First-principles data

Crystal; Space group; System; Method; Remark; V/N [Å³/atom]; observed
Sc2O2Te; I4/mmm, #139; uniaxial [001] strain of +2%; DFT-PBE; -; 17; -
Ni2Sn; P63/mmc, #194; -; SevenNet-0 (machine-learned potential); -; 14; -
Lu6ZnPbC2; P4/mmm, #123; -; DFT-PBEsol; -; 21; -
Ge2ZrTiO6; Amm2; -; DFT-PBE; -; 14; -
YInAlN3; Imm2, #44; -; DFT-PBEsol; -; 12; -
LiMnPO4; I-4, #82; -; SevenNet-l3i5 (machine-learned potential); -; 13; LiMnPO4 (Pnma): volume = 10.81 Å³/atom (diffraction)
Mg; Fm-3m, #225; -; PET-OMAD-S (machine-learned potential); -; 23; Mg (P63/mmc): volume = 23.79 Å³/atom (diffraction)
t-HfO2; -; -; DFT-r2SCAN; -; 11; HfO2 (P21/c): volume = 11.53 Å³/atom (diffraction)
CsKCl2; R-3m; at 6 GPa; DFT (LDA); -; 27; -
Pb3SnTi2O9; P4/mmm, #123; -; DFT-PBE; -; 13; -
Hg4SSeTe2; P3m1; -; PET-OMAD-S (machine-learned potential); -; 31; -
As4SeO; Pc, #7; P = 3 GPa; rev-vdW-DF2; -; 19; -
Ru2NiAl; Fm-3m, #225; P = 6 GPa; DFT-PBEsol; -; 12; -
GaSb; I-4m2, #119; uniaxial [110] strain of -1.5%; DFT-PBEsol; -; 23; -
Ga2PAs; P3m1, #156; (0001) biaxial strain, ε = +1.5%; PET-MAD-S 1.6 (machine-learned potential); -; 22; -
Y3Ti3Al2C2; P4mm; +1.5% biaxial strain in the (100) plane; PET-MAD-S 1.6 (machine-learned potential); -; 19; -
K2S3; Cmc21; -3% biaxial strain in the (001) plane; r2SCAN+D3(BJ)-ATM; -; 26; unstrained K2S3 (Cmc21): volume = 27.08 Å³/atom (diffraction)
In4GaAs2P3; I-4m2, #119; -; DFT-PBE; -; 27; -
CdZrO2Se; P4/mmm; -; DFT-PBEsol; -; 18; -
TaReS2Se2; P-6m2, #187; -; PBE+D3(BJ); -; 19; -
α-Ga2O3; -; uniaxial [11-20] strain of -1.2%; GFN1-xTB (tight binding); -; 10; unstrained Ga2O3 (C2/m): volume = 10.44 Å³/atom (273 K, diffraction)
TiRu3O8; Immm, #71; -; DFT-r2SCAN; -; 11; -
Ag3Au3Sn2; Pm, #6; -; MACE-MPA-0 (machine-learned potential); -; 20; -
Ba2ZrTiO6; Pmm2; -; DFT-PBE; -; 14; -
Nb2NAsO; P2/m; -; DFT-PBEsol; -; 18; -
Mg3Zn3SSe5; P3m1; -; PET-OMAD-S (machine-learned potential); -; 24; -
TaGe2Sb; R3m, #160; (0001) biaxial strain, ε = +2%; DFT-PBEsol; -; 21; -
MgCoO2; P3m1; -; PET-OMat-S (machine-learned potential); not the ground state; 12; -
CsCl-type MnRh; -; -; DFT (LDA); -; 13; volume = 14.20 Å³/atom (diffraction)
AgGaSeTe; P3m1, #156; uniaxial [0001] strain of -0.8%; DFT-PBEsol; -; 22; -
HfZrNb2O8; Amm2, #38; (001) biaxial strain, ε = +1%; PET-MAD-S 1.6 (machine-learned potential); -; 11; -
fluorite-type NiSi2; -; (001) biaxial strain, ε = +1.5%; DFT-PBE; -; 14; unstrained NiSi2 (Fm-3m): volume = 13.17 Å³/atom (diffraction)